Q: What does SCAN give for a neutral silicon monovacancy (next to 1 Ge and 3 Sn) in Si₂GeSn (P3m1) (36-atom supercell)?
A: The theoretical gap between filled and empty levels is 0.000 eV.

Task: estimate the SevenNet-l3i5 (machine-learned potential) result for a neutral sulfur monovacancy in 2H-molybdenum disulfide (P6₃/mmc) (24-atom supercell, S-rich conditions) (remark: doubtful: it includes the strain energy of another functional's geometry).
Answer: formation energy 2.60 eV

Q: What does DFT-r2SCAN give for SnGeSb₂Te₅ (Cm)?
A: The lattice constant a is 13.66 Å, the lattice constant b is 6.170 Å and the lattice constant c is 9.687 Å.

Q: What does DFT-r2SCAN give for Mg₂Zn₂S₃Se (Pmm2)?
A: The mean distance from Mg to its 4 nearest neighbours is 2.462 Å.

Task: estimate the DFT-PBE result for the (010) facet of HfVO₄ (Pc) (14.8 Å slab).
Answer: largest spin moment on one atom 1.049 μB

Q: What does DFT (LDA) give for a sheet of germanium phosphide (C2/m) (3-layer slab)?
A: The electron affinity is 4.32 eV.

Q: What does DFT-r2SCAN give for the (111) facet of vacancy-ordered double perovskite rubidium hexachloropalladate (Fm-3m) (22.8 Å slab)?
A: The mean distance to the nearest neighbour is 2.586 Å, the distance between the film's outermost nuclei is 19.89 Å and the shortest distance between two atoms is 2.328 Å.

Task: estimate the MACE-MPA-0 (machine-learned potential) result for a neutral tellurium monovacancy in cadmium telluride (P3m1) (36-atom supercell, Cd-rich conditions).
Answer: formation energy 1.62 eV

Q: What does WC give for neutral antisite magnesium on the zinc sublattice in MgZnSn₂O₆ (R3) (pure-element reservoirs, 40-atom supercell) (remark: doubtful: it includes the strain energy of another functional's geometry)?
A: The formation energy is -2.81 eV.

Task: estimate the PBE+D3(BJ) result for a sheet of hexagonal GaTe (P63/mmc) (1 layer).
Answer: theoretical band gap 1.52 eV
When GaTe (P63/mmc) is measured, the smallest direct gap is 1.45 eV (film, optical transmission).

Task: estimate the DFT (LDA) result for the (11-20) facet of TiMoNH (R3m) (8.9 Å slab).
Answer: density of states within about 0.2 eV of the Fermi level 0.668 states/eV per atom

Task: estimate the DFT-PBEsol result for scandium aluminate (R32).
Answer: lattice constant a 5.069 Å, lattice constant c 13.59 Å, density 3.953 g/cm³, mean distance to the nearest neighbour 1.959 Å and mean distance from Sc to its 6 nearest neighbours 2.102 Å
Measurements on ScAlO3 (perovskite, Pnma) find a density of 4.28 g/cm³.

Q: What does DFT-PBEsol give for Ta₃NbP₄ (C2)?
A: The volume is 15.5 Å³/atom.

Q: What does DFT-PBEsol give for the (0001) facet of InAlTe₃ (R-3) (6.5 Å slab)?
A: The surface energy is 0.17 J/m2.

Q: What does PET-OMAD-S (machine-learned potential) give for a neutral aluminum self-interstitial in InAl₂P₃ (I-4m2) (pure-element reservoirs, 30-atom supercell)?
A: The formation energy is 2.45 eV.

Task: estimate the DFT (LDA) result for the (001) facet of magnesium acetylide (I4/mmm) (8.4 Å slab) (remark: doubtful: it includes the strain energy of another functional's geometry).
Answer: surface energy 1.27 J/m2

Task: estimate the PW91 result for the (110) facet of niobium carbide (F-43m) (8.6 Å slab) (remark: doubtful: it includes the strain energy of another functional's geometry).
Answer: surface energy 1.94 J/m2
Experimentally, NbC (Fm-3m) has a mean surface energy of 2.35 J/m².

Q: What does DFT (LDA) give for the (10-10) facet of NiFe (R-3m) (5.7 Å slab) (remark: doubtful: it includes the strain energy of another functional's geometry)?
A: The surface energy is 3.21 J/m2.

Task: estimate the DFT-PBEsol result for the (11-20) facet of PbSi₃C₄ (P3m1) (6.5 Å slab).
Answer: surface energy 1.30 J/m2

Task: estimate the PET-OMat-S (machine-learned potential) result for a neutral S-on-W antisite (site 1 of 2) in W2MoVS8 (Pmm2) (24-atom cell, from the pure elements) (remark: doubtful: it includes the strain energy of another functional's geometry).
Answer: formation energy 5.86 eV

Task: estimate the PET-OMat-S (machine-learned potential) result for a neutral O vacancy (site 2 of 3) in theta-Al2O3 (C2/m) (30-atom cell, Al-rich).
Answer: formation energy 1.12 eV

Task: estimate the DFT-r2SCAN result for the (11-20) facet of MgPbSeTe (R3m) (4.3 Å slab).
Answer: ionization potential 5.39 eV

Q: What does PET-OMAD-S (machine-learned potential) give for the (11-20) facet of Ga₂NAs (P3m1) (7.3 Å slab)?
A: The surface energy is 0.12 J/m2.

Q: What does PBE+D3 give for a phosphorus substitutional on sulfur in Zn₂SSe (R3m) (25% P substitution)?
A: The theoretical widest gap near the Fermi level is 1.502 eV and the theoretical gap between filled and empty levels is 0.000 eV.

Task: estimate the MACE-MPA-0 (machine-learned potential) result for InAlO₃ (R32).
Answer: shear modulus (Hill average) 86.36 GPa, Young's modulus (Hill average) 224.4 GPa, elastic constant C11 331.6 GPa, elastic constant C12 156.4 GPa, elastic constant C13 109.4 GPa and elastic constant C33 277.4 GPa

Task: estimate the PBEsol+D3(BJ) result for a sheet of Sn3S5Se (R3) (1 layer) (remark: doubtful: it includes the strain energy of another functional's geometry).
Answer: formation energy -0.46 eV/atom

Task: estimate the PET-MAD-S 1.6 (machine-learned potential) result for In₃Ga₃AlBN₈ (Cm).
Answer: formation energy -0.41 eV/atom

Task: estimate the r2SCAN+D3(BJ) result for MoReS₄ (Pm).
Answer: theoretical band gap 0.00 eV

Task: estimate the rev-vdW-DF2 result for a sheet of α-lead(II) oxide (P4/nmm) (2-layer slab).
Answer: ionization potential 4.52 eV

Task: estimate the DFT-PBE result for the (11-20) surface of WSiC2 (R3m) (7.8 Å film).
Answer: surface energy 1.91 J/m2

Q: What does DFT (LDA) give for the (10-10) facet of WZ indium arsenide (3.7 Å slab)?
A: The electron affinity is 3.83 eV.
In the lab, InAs (F-43m) shows an electron affinity of 4.9 eV (300 K).

Q: What does PET-OMat-S (machine-learned potential) give for a neutral nitrogen monovacancy in HfTiN₂ (P-6m2) (pure-element reservoirs, 36-atom supercell)?
A: The formation energy is 3.22 eV.